First-principles data

Formula; Symmetry; System; Method; Result; lab value
BaYCuS3; Cmcm; -; r²SCAN; "a-axis lattice constant 4.011 Å; lattice parameter b 13.52 Å; unit-cell parameter c 10.24 Å; mass per unit volume 4.619 g/cm3; mean nearest-neighbour distance 2.537 Å"; -
CoRuNiSi6; P3m1; -; DFT-LDA; DOS near E_F (about ±0.2 eV) 0.363 states/eV per atom; -
In3Al2N2As3; R3m; +2.4% (0001) biaxial strain; SevenNet-0 (machine-learned potential); "elastic strain energy 8.897 meV per atom; average in-plane stress (tensile positive) 2.745 GPa"; -
NaCl-type NpS; -; -; HSE; "DOS near E_F (about ±0.2 eV) 0.942 states/eV per atom; spin polarisation near the Fermi level 50.53 %; largest atomic spin magnetic moment 3.493 Bohr magnetons"; ordered moment = 0.9 μB (for Np)